First-principles data

According to PET-OMAD-S (machine-learned potential), C1 V1 W1 (space group Pmn2<sub>1</sub>) has a volume of 11.5 Å³/atom.

According to PET-OMAD-S (machine-learned potential), ordered In<sub>0.5</sub>Ga<sub>0.5</sub>Sb (space group Pmn2<sub>1</sub>) has a volume of 31.5 Å³/atom.

According to MACE-MPA-0 (machine-learned potential), Al1 B1 P1 Sb1 (space group I2<sub>1</sub>2<sub>1</sub>2<sub>1</sub>) has a volume of 19.4 Å³/atom.

At the PET-MAD-S 1.6 (machine-learned potential) level, Mg2SnSiN4 (space group I-4) shows a volume of 12.2 Å³/atom.

According to r2SCAN+D4, CdCl<sub>2</sub> (cadmium chloride) (space group R-3m) has a volume of 24.9 Å³/atom. When it is measured, the volume is 24.94 Å³/atom (diffraction).

At the PBEsol level, NbO2 (space group C2/m) shows a volume of 13.3 Å³/atom. Experimentally, NbO2 (I41/a) has a volume of 11.69 Å³/atom (diffraction).

According to PBE, Ge1 Hf2 N8 Si3 (space group Cm) has a volume of 10.9 Å³/atom.

At the PBEsol level, Cl1 Lu1 P1 Y1 (space group R3m) shows a volume of 21.2 Å³/atom.

At the r2SCAN level, ordered NiGe<sub>0.5</sub>Si<sub>0.5</sub> (space group P2<sub>1</sub>) shows a volume of 12.0 Å³/atom.

According to PET-OMAD-S+D3(BJ) (machine-learned potential), Bi1 Ca1 F1 S2 (space group P4/nmm) has a volume of 20.2 Å³/atom.

According to PET-MAD-S 1.6 (machine-learned potential), Si11 Sn1 (space group Pmm2) has a volume of 21.2 Å³/atom.

According to PET-OMat-S (machine-learned potential), Al2AsBi (space group R3m) has a volume of 28.3 Å³/atom.

At the PBEsol level, TaNbC2 (space group P4/mmm) shows a volume of 11.0 Å³/atom.

At the PBE+D3(BJ) level, Janus SnSSe (space group P3m1) shows a volume of 23.9 Å³/atom.

According to PET-OMat-S+D3(BJ) (machine-learned potential), Li2 Nb1 O6 Ta1 (space group R3) has a volume of 10.6 Å³/atom.

At the r2SCAN level, ZnAl<sub>2</sub>Se<sub>4</sub> (zinc aluminum selenide) (space group C2) shows a volume of 24.1 Å³/atom. In experiments on ZnAl2Se4 (I-4), the volume is 23.58 Å³/atom (diffraction).

At the MACE-MPA-0 (machine-learned potential) level, ordered Zr<sub>0.5</sub>Ti<sub>0.5</sub>O<sub>2</sub> (space group P2<sub>1</sub>) shows a volume of 11.1 Å³/atom.

According to PBEsol, Ga3 Hg2 In1 Se8 (space group C2) has a volume of 26.3 Å³/atom.

According to PET-OMAD-S (machine-learned potential), ordered Si<sub>0.5</sub>Sn<sub>0.375</sub>Ge<sub>0.125</sub> (space group Pm-3m) has a volume of 20.7 Å³/atom.

At the rSCAN level, La1 Nb1 O8 Sc1 Ta1 (space group I-4) shows a volume of 12.4 Å³/atom.

According to PET-MAD-S 1.6 (machine-learned potential), Cu2 Ga1 In1 Se4 (space group I-42m) has a volume of 23.2 Å³/atom.

According to PET-OMAD-S+D3(BJ) (machine-learned potential), Bi2 Sb2 Se5 Te1 (space group Pm) has a volume of 26.5 Å³/atom.

At the PET-OMat-S (machine-learned potential) level, wurtzite aluminum arsenide (space group P6<sub>3</sub>mc) shows a volume of 23.6 Å³/atom. In the lab, AlAs (F-43m) shows a volume of 22.67 Å³/atom (diffraction).

According to MACE-MPA-0 (machine-learned potential), L10 CoNi (space group P4/mmm) has a volume of 11.0 Å³/atom.

At the PBEsol level, Au4 Bi1 In1 Pd2 (space group P4/mmm) shows a volume of 17.9 Å³/atom.

At the PET-OMat-S (machine-learned potential) level, Si (silicon) (space group Ia-3) shows a volume of 18.4 Å³/atom. As measured, Si (Ia-3) has a volume of 18.26 Å³/atom (diffraction).

According to PET-OMat-S (machine-learned potential), Fe<sub>3</sub>C (iron carbide) (space group R-3c) has a volume of 10.1 Å³/atom. As measured, Fe3C (Pnma) has a volume of 9.68 Å³/atom (200 K, diffraction).

At the PET-MAD-S 1.6 (machine-learned potential) level, cubic CsCdCl3 (space group Pm-3m) shows a volume of 29.0 Å³/atom. Measurements on it find a volume of 28.12 Å³/atom (diffraction).

According to SevenNet-0 (machine-learned potential), Hf2Ti2NbC5 (space group Imm2) has a volume of 11.4 Å³/atom.

At the PBE level, WC (tungsten carbide) (space group P6<sub>3</sub>mc) shows a volume of 12.7 Å³/atom. As measured, WC (P-6m2) has a volume of 10.38 Å³/atom (diffraction).

According to PBEsol, InN (space group F-43m) has a volume of 15.6 Å³/atom. Experimentally, InN (P63mc) has a volume of 15.39 Å³/atom (diffraction).

According to rev-vdW-DF2, Mo1 Nb1 S5 Se3 Sn2 (space group Cm) has a volume of 23.0 Å³/atom.